{"compound": "ordered ZrS1.5Te0.5", "space_group": "P3m1, no. 156", "system": "keeping the Pt2S3Te lattice", "method": "AM05+SOC", "density of electronic states g(E) within roughly 0.2 eV on either side of the Fermi level [states/eV per atom]": 0.261}
{"compound": "Mg3Ir2RuIn3", "space_group": "P-62m", "method": "r2SCAN", "density of electronic states g(E) within roughly 0.2 eV on either side of the Fermi level [states/eV per atom]": 0.617}
{"compound": "tantalum monohydride", "space_group": "Cccm, no. 66", "method": "PBEsol", "density of electronic states g(E) within roughly 0.2 eV on either side of the Fermi level [states/eV per atom]": 0.235, "average vF [10⁵ m/s]": 6.706, "directionally averaged bare plasma frequency [eV]": 5.911, "ρ0λ averaged over transport directions [10⁻¹⁶ Ω m²]": 11.49}
{"compound": "ordered Ti0.5Hf0.5Ga3", "space_group": "P4/mmm, no. 123", "system": "keeping the ScHfGa6 lattice", "method": "SOGGA", "remark": "doubtful", "density of electronic states g(E) within roughly 0.2 eV on either side of the Fermi level [states/eV per atom]": 0.548}
{"compound": "Si3C2", "space_group": "Cm, no. 8", "system": "biaxial ε∥ = +0.8%, (001) plane", "method": "PBEsol", "density of electronic states g(E) within roughly 0.2 eV on either side of the Fermi level [states/eV per atom]": 0.149, "strain energy Es [meV atom⁻¹]": 1.278, "average in-plane stress (tensile positive) [GPa]": 2.166}
{"compound": "BiHgNa2", "space_group": "Cmcm, no. 63", "system": "keeping the Na2AuBi lattice", "method": "HISS", "remark": "doubtful", "density of electronic states g(E) within roughly 0.2 eV on either side of the Fermi level [states/eV per atom]": 0.332}
{"compound": "SnZr3", "space_group": "P6_3/mmc, no. 194", "method": "r2SCAN+rVV10", "density of electronic states g(E) within roughly 0.2 eV on either side of the Fermi level [states/eV per atom]": 0.784}
{"compound": "AuV2", "space_group": "C2/m, no. 12", "system": "uniaxial strain ∥ [001]: -1.6%", "method": "HSE06", "density of electronic states g(E) within roughly 0.2 eV on either side of the Fermi level [states/eV per atom]": 0.627, "strain energy Es [meV atom⁻¹]": 1.340, "uniaxial stress σ (positive in tension) [GPa]": -2.019}
{"compound": "NiCo3Fe2", "space_group": "C2/m, no. 12", "method": "PBEsol+SOC", "density of electronic states g(E) within roughly 0.2 eV on either side of the Fermi level [states/eV per atom]": 0.901, "maximum local spin moment [μB]": 2.545, "largest single-atom μ_orb (magnitude) [μB]": 0.075}
{"compound": "Si3C", "space_group": "P-4m2, no. 115", "system": "biaxial ε∥ = -0.8%, (001) plane", "method": "r2SCAN", "density of electronic states g(E) within roughly 0.2 eV on either side of the Fermi level [states/eV per atom]": 0.103, "directionally averaged bare plasma frequency [eV]": 1.547, "bare in-plane plasma frequency ωp,ab [eV]": 1.669, "ħω_p,c [eV]": 1.269, "ρ0λ averaged over transport directions [10⁻¹⁶ Ω m²]": 90.03, "basal-plane resistivity scaling figure of merit (ρ0λ) [10⁻¹⁶ Ω m²]": 79.68}
{"compound": "Cr3N", "space_group": "P-6m2, no. 187", "system": "keeping the Co3N lattice", "method": "r2SCAN", "density of electronic states g(E) within roughly 0.2 eV on either side of the Fermi level [states/eV per atom]": 1.217, "average vF [10⁵ m/s]": 2.175}
{"compound": "ThCr2Si2-type Co2LaP2", "system": "under 6 GPa", "method": "PBEsol", "density of electronic states g(E) within roughly 0.2 eV on either side of the Fermi level [states/eV per atom]": 0.738, "spin polarization P close to the Fermi level [%]": 39.22, "maximum local spin moment [μB]": 0.400, "measured": "Co2LaP2 (tetragonal, I4/mmm) at ambient pressure: ordered moment 0.4 μB (for Co)"}
{"compound": "GaInCa2As2", "space_group": "P4mm, no. 99", "system": "under 3 GPa", "method": "HSE06", "density of electronic states g(E) within roughly 0.2 eV on either side of the Fermi level [states/eV per atom]": 0.234}
{"compound": "MoSi2-type PdTi2", "method": "r2SCAN", "density of electronic states g(E) within roughly 0.2 eV on either side of the Fermi level [states/eV per atom]": 0.590, "average vF [10⁵ m/s]": 4.500, "VRH shear modulus G [GPa]": 65.46, "E_VRH [GPa]": 171.8, "elastic tensor component C11 [GPa]": 239.3, "elastic tensor component C12 [GPa]": 102.8}
{"compound": "Pd2VMg", "space_group": "P4/mmm, no. 123", "method": "HISS", "density of electronic states g(E) within roughly 0.2 eV on either side of the Fermi level [states/eV per atom]": 0.422}
{"compound": "copper(I) tetrathiophosphate", "space_group": "P-43m, no. 215", "method": "PBEsol", "density of electronic states g(E) within roughly 0.2 eV on either side of the Fermi level [states/eV per atom]": 0.166, "VRH shear modulus G [GPa]": 33.93, "E_VRH [GPa]": 90.83, "elastic tensor component C11 [GPa]": 121.0, "elastic tensor component C12 [GPa]": 80.26, "elastic tensor component C44 [GPa]": 47.77}